Computed values

compound	symmetry	system	theory	remark	highest optical phonon frequency at Γ [cm-1]	measured
AlSc4CuTe8	P-42m	-	PET-OMat-S (machine-learned potential)	without LO-TO splitting	294	-
ordered Cd0.5Mg0.5S0.5Se0.5	Cm	-	PET-OMat-S (machine-learned potential)	without LO-TO splitting	309	-
ordered C2Si0.5Ge2.5	Cm	-	GFN1-xTB (tight binding)	without LO-TO splitting	975	-
BaSbO3	R-3	on the lattice of BaBiO3	DFT-HSE06	without LO-TO splitting	584	unstrained BaSbO3 (breathing-distorted cubic perovskite, Fm-3m): highest zone-centre phonon 672 cm⁻¹ (powder, Raman scattering)
K3ClBr2	P-3m1	at 0.5 GPa	DFT-r2SCAN	without LO-TO splitting	174	-
SnSTe	C2/m	+1.6% biaxial strain in the (100) plane	rVV10	without LO-TO splitting	244	-
BiCaO2Cl	P21/m	-	DFT-PBEsol	without LO-TO splitting	575	-
PtV3N	Pm-3m	-	DFT (LDA)	without LO-TO splitting	732	-
Y2RuNi	P4/mmm	-	DFT-HSE06	without LO-TO splitting	227	-
MgZn4Se3Te2	Cm	+2% biaxial strain in the (001) plane	DFT-r2SCAN	without LO-TO splitting	285	-
ZrTi2O6	Cm	-	DFT-PBEsol	without LO-TO splitting	791	-
Ca2La4Pd3Pt3	I4/mmm	-	DFT-PBEsol	without LO-TO splitting	204	-
GaAlNP	R3m	-1% biaxial strain in the (0001) plane	DFT-PBEsol	without LO-TO splitting	667	-
ordered CdS0.25Se0.5Te0.25	P-4m2	at 6 GPa	DFT-HSE06	without LO-TO splitting	293	-
YIn3Sb2Se6	Cm	-	DFT (LDA)	without LO-TO splitting	188	-
Ag2ScBO4	I-4	-	DFT-r2SCAN	without LO-TO splitting	861	-